{"compound": "AgP₂BiSe₆", "space_group": "#148", "system": "atomically thin sheet, 2-layer stack", "method": "rev-vdW-DF2", "electron affinity [eV]": 4.4}
{"compound": "CdAg₄Ge₂S₇", "space_group": "#9", "system": "silicon-on-sulfur substitution (Si_S) (site 7 of 7), 1 of 14 replaced", "method": "PET-OMat-S (machine-learned potential)", "substitution energy [eV]": 2.1}
{"compound": "K3LaBr6", "space_group": "R-3", "method": "DFT (PBEsol)", "Hill shear modulus [GPa]": 4.58, "E_VRH [GPa]": 12.28, "second-order elastic constant C11 [GPa]": 19.82, "second-order elastic constant C12 [GPa]": 11.46, "second-order elastic constant C13 [GPa]": 9.78}
{"compound": "thallium gallium diselenide (100) surface", "space_group": "#140", "system": "film thickness 11.9 Å", "method": "WC", "ionization energy [eV]": 5.6}
{"compound": "InNbO4", "space_group": "C2/m", "method": "DFT (PBEsol)", "average volume per atom [A^3/atom]": 14, "expt.": "InNbO4 (P2/c): volume 11.96 Å³/atom (diffraction)"}
{"compound": "Zr3Co2Cu3", "space_group": "P-62m", "system": "(10-10) surface, 11.3 Å film", "method": "DFT (PBEsol)", "electronic DOS in a window of about ±0.2 eV centered on the Fermi energy [states/eV per atom]": 0.810}
{"compound": "SnLiBr₃ (11-20) surface", "space_group": "#161", "system": "film thickness 10.8 Å", "method": "hybrid DFT (HSE06)", "calculated minimum vertical band gap [eV]": 3.511}
{"compound": "Mn2Cu2N", "space_group": "P4/mmm", "method": "DFT (PBEsol)", "electronic DOS in a window of about ±0.4 eV centered on the Fermi energy [states/eV per atom]": 0.669, "DOS spin polarization near EF [%]": -19.97, "maximum site-projected spin moment [μ_B]": 3.072, "mixing energy relative to Cu₄N and Mn₄N in the Pm-3m structure [meV/atom]": 236.4}
{"compound": "HfSSe", "system": "neutral sulfur vacancy defect (Vac_S) in a sheet, cell size N_atoms = 36", "method": "DFT (PBEsol)", "calculated largest Eg near the Fermi energy [eV]": 0.740, "calculated HOMO-LUMO gap [eV]": 0.000}
{"compound": "delafossite PdCoO2", "space_group": "R-3m", "system": "B substituting for Co, 1 in 7", "method": "hybrid DFT (HSE06)", "substitution energy [eV]": 0.0}
{"compound": "Cu2TeCl6", "system": "sheet", "method": "HSE12s", "ionization energy [eV]": 7.1}
{"compound": "In₄TlI₅", "space_group": "#12", "system": "lead-on-indium substitution (Pb_In) (site 2 of 2), 1 of 12 replaced", "method": "hybrid DFT (HSE06)", "calculated largest Eg near the Fermi energy [eV]": 1.389, "calculated HOMO-LUMO gap [eV]": 0.000}
{"compound": "MnBa₃N₃", "space_group": "#176", "method": "DFT (PBEsol)", "electronic DOS in a window of about ±0.4 eV centered on the Fermi energy [states/eV per atom]": 0.503, "DOS spin polarization near EF [%]": 45.61, "maximum site-projected spin moment [μ_B]": 0.737}
{"compound": "AlZnY₂", "space_group": "#123", "system": "neutral yttrium vacancy defect (Vac_Y), cell size N_atoms = 32", "method": "SOGGA", "electronic DOS in a window of about ±0.4 eV centered on the Fermi energy [states/eV per atom]": 0.725}
{"compound": "stishovite (silicon dioxide)", "space_group": "#136", "system": "selenium-on-silicon substitution (Se_Si), 25% Se doping", "method": "hybrid DFT (HSE06)", "unit-cell parameter a [Å]": 4.316, "c lattice constant [Å]": 2.790, "mean dopant–neighbour distance over the 6 closest atoms [Å]": 1.964, "change in average atomic volume [%]": 11.72}
{"compound": "BaSrNi2Pb6", "space_group": "Amm2", "method": "PET-OMat-S (machine-learned potential)", "Debye temperature from elastic constants [K]": 141.0}
{"compound": "Ga₄BP₄Sb (11-20) surface", "space_group": "#160", "system": "film thickness 5.7 Å", "method": "DFT-LDA", "WF [eV]": 4.9}
{"compound": "TiHf₅N₆", "space_group": "#187", "system": "tin-on-titanium substitution (Sn_Ti), 1 of 4 replaced", "method": "r2SCAN+SOC", "electronic DOS in a window of about ±0.4 eV centered on the Fermi energy [states/eV per atom]": 0.263}
{"compound": "Sr4Ti3O10", "space_group": "I4/mmm", "system": "Br substituting for O (site 1 of 4), 5% Br", "method": "DFT (PBEsol)", "remark": "doubtful: the moment doesn't fit the electron count, so bands are partly filled on this k-mesh", "M_tot per cell [μ_B]": 0.721, "maximum site-projected spin moment [μ_B]": 0.100}
{"compound": "SnMgK₂Te₄ (100) surface", "space_group": "#121", "system": "film thickness 17.1 Å", "method": "hybrid DFT (HSE06)", "calculated minimum vertical band gap [eV]": 1.984}
{"compound": "antimony selenoiodide", "space_group": "#14", "system": "sulfur-on-iodine substitution (S_I), 1 of 12 replaced", "method": "SevenNet-0+D3(BJ) (machine-learned potential)", "substitution energy [eV]": 0.9}
{"compound": "AgBa₂", "space_group": "#164", "system": "cadmium-on-silver substitution (Cd_Ag), 1 of 9 replaced", "method": "DFT (r2SCAN)", "electronic DOS in a window of about ±0.4 eV centered on the Fermi energy [states/eV per atom]": 1.049}
{"compound": "hexagonal CoMnGe", "system": "zinc-on-manganese substitution (Zn_Mn), 1 of 12 replaced", "method": "PET-OMat-S (machine-learned potential)", "substitution energy [eV]": 0.7}
{"compound": "Sc₂O₂ClBr", "system": "tellurium-on-bromine substitution (Te_Br) in a sheet, 1 of 4 replaced", "method": "hybrid DFT (HSE06)", "remark": "doubtful", "ionization energy [eV]": 6.8}